Simulation summary

AgCaGe (P63/mmc, #194) | PET-OMat-S (machine-learned potential) (remark: without LO-TO splitting) | highest optical phonon frequency at Γ 202 cm⁻¹
Al4Sb3Se (Cmmm), on the lattice of Sc4Sb3Se | DFT (r2SCAN) | mean NN distance 2.890 Å | mean Al-site bond distance (CN = 6) 2.896 Å
ZnS (P63mc, #186), +1.5% [1-100] uniaxial strain | DFT (r2SCAN) | average transverse strain -0.421 %
C4Cl3CoO4Ge (R3, #146) | LDA+U | calculated minimum vertical band gap 3.234 eV
SnCdCu2Se4 (Amm2, #38) | PET-OMat-S (machine-learned potential) | atomic volume 25.5 A^3/atom [experimental value: SnCdCu2Se4 (I-42m): volume = 24.26 Å³/atom (diffraction)]
C10H18Br2N4S2Sn (P-1, #2), +2.4% [010] uniaxial strain | HISS (remark: doubtful: the cells may differ in a second way, such as a distortion that only some of them made, so their differences needn't come from the stated change) | electron effective mass m* 2.11 m₀
PtTiSr2O6 (I4/m, #87) | hybrid DFT (HSE06) | calculated energy gap 2.61 eV
SrB2PtO6 (R-3, #148), -2.4% (0001) biaxial strain | DFT (LDA) | electron effective mass m* 2.34 m₀
Ni8N (Fm-3m, #225), +0.5% [001] uniaxial strain | DFT (PBEsol) | total magnetic moment per atom 0.25 μB/atom
SrZrTeO6 (P312), at 3 GPa | DFT (r2SCAN) | atomic volume 14.4 A^3/atom
VHfO4 (P-421m, #113), lattice parameters set to HfNbO4 values | DFT (PBEsol) | calculated energy gap 0.00 eV
ZnTlI3 (C2/m, #12) | hybrid DFT (HSE06) | onset of the high-absorption region (α ≥ 10/μm) 4.003 eV | R(589 nm) 15.54 % | refractive index at 589 nm 2.302 | imaginary refractive index (589 nm) 0.000 | refractive index at 193 nm 1.677 | imaginary refractive index (193 nm) 1.605
Mn4Pd4Pt5 (I4/m) | DFT (PBEsol) | total magnetic moment per atom 1.31 μB/atom
Rb2SiSb2 (Ibam), +0.5% biaxial strain in the (010) plane | hybrid DFT (HSE06) | calculated energy gap 1.18 eV
Sn2TaSc3 (P-3m1, #164) | WC (remark: doubtful: it includes the strain energy of another functional's geometry) | formation energy -0.46 eV atom⁻¹
AlHf4C3 (P63/mmc, #194), +1% (11-20) biaxial strain | LAK | DOS near EF (about ±0.4 eV) 0.204 states/eV per atom
beta-MgMoO4 (C2/m), -2.25% biaxial strain in the (001) plane, other dimensions held | hybrid DFT (HSE06) | calculated minimum vertical band gap 5.346 eV | total energy per atom referenced to zero strain 10.55 meV per atom | mean in-plane stress σ∥ (positive = tensile) -5.498 GPa [experimental value: unstrained MgMoO4 (C2/m): band gap = 4.97 eV (single crystal, optical absorption edge)]
Zr3HfSe8 (P-4m2, #115) | PBE0@PBE | calculated minimum vertical band gap 1.944 eV
GaIn2P3 (Immm, #71) | MS-PBEl | DOS near EF (about ±0.2 eV) 0.523 states/eV per atom
A15 IrCr3 | PET-OMAD-S (machine-learned potential) | atomic volume 12.1 A^3/atom [experimental value: volume = 12.85 Å³/atom (diffraction)]
FeIr5Ta2 (Amm2, #38) | PET-OMat-S (machine-learned potential) | formation energy -0.58 eV atom⁻¹
Mg4SSe3 (Pmm2, #25) | MACE-MPA-0 (machine-learned potential) | bulk modulus B 50 GPa
ZnLaSb (P63/mmc, #194) | DFT (r2SCAN) | calculated density 6.936 g/cc | mean NN distance 2.848 Å | a-axis lattice constant 4.487 Å | unit-cell parameter c 17.90 Å | mean Zn-site bond distance (CN = 7) 3.025 Å
AlGa4NP4 (P1), -2.4% biaxial strain in the (001) plane | GFN1-xTB (tight binding) | atomic volume 19.5 A^3/atom